{"compound": "trigonal Pu2O2S", "space_group": "P-3m1", "method": "r²SCAN", "largest atomic moment [μB]": 4.31}
{"compound": "monoclinic CoVO3(PO4)", "space_group": "P21", "method": "r²SCAN+U", "largest atomic moment [μB]": 0.86, "magnetisation [T]": 0.00, "lead of parallel spins over the best other order [meV per magnetic atom]": -1}
{"compound": "CoMnF8", "space_group": "Imm2", "method": "r²SCAN+U", "largest atomic moment [μB]": 2.37, "magnetisation [T]": 0.42, "lead of parallel spins over the best other order [meV per magnetic atom]": 5}
{"compound": "triclinic Mn2FeMoO6", "space_group": "P1", "lab value": "Mn2FeMoO6 (R3): ordered moment = 4 μB (for Mn, 10 K, powder neutron diffraction)", "method": "r²SCAN+U", "largest atomic moment [μB]": 4.09, "magnetisation [T]": 0.42, "lead of parallel spins over the best other order [meV per magnetic atom]": -64}
{"compound": "Cr2CuH2", "space_group": "I4/mmm", "method": "GGA-PBEsol", "largest atomic moment [μB]": 1.42, "magnetisation [T]": 0.00, "size of the spin polarisation at Fermi level [%]": 0.0, "lead of parallel spins over the best other order [meV per magnetic atom]": -50}
{"compound": "tetragonal RbFeZnAs2", "space_group": "I-4m2", "method": "r²SCAN+rVV10", "largest atomic moment [μB]": 3.25, "magnetisation [T]": 0.00, "lead of parallel spins over the best other order [meV per magnetic atom]": -391}
{"compound": "rhombohedral UB", "space_group": "R-3m", "method": "r²SCAN", "largest atomic moment [μB]": 1.66, "magnetisation [T]": 0.00, "size of the spin polarisation at Fermi level [%]": 0.0, "lead of parallel spins over the best other order [meV per magnetic atom]": -6}
{"compound": "orthorhombic Na2CaCuF7", "space_group": "Cmmm", "method": "r²SCAN", "largest atomic moment [μB]": 1.16, "magnetisation [T]": 0.00, "lead of parallel spins over the best other order [meV per magnetic atom]": -195.4}
{"compound": "rhombohedral TlFeO2", "space_group": "R32", "method": "r²SCAN", "largest atomic moment [μB]": 3.49, "magnetisation [T]": 0.00, "lead of parallel spins over the best other order [meV per magnetic atom]": -450.3}
{"compound": "orthorhombic CsSmMnSe3", "space_group": "Cmcm", "method": "r²SCAN+rVV10", "remark": "4f moments left out", "largest atomic moment [μB]": 4.14, "magnetisation [T]": 0.00, "lead of parallel spins over the best other order [meV per magnetic atom]": -63}
{"compound": "triclinic AgCuF4", "space_group": "P-1", "method": "r²SCAN", "largest atomic moment [μB]": 0.68, "magnetisation [T]": 0.00, "lead of parallel spins over the best other order [meV per magnetic atom]": -112}
{"compound": "orthorhombic GdCo2RuB2", "space_group": "Cmmm", "method": "r²SCAN", "largest atomic moment [μB]": 7.13, "magnetisation [T]": 0.93, "size of the spin polarisation at Fermi level [%]": 33, "lead of parallel spins over the best other order [meV per magnetic atom]": -18}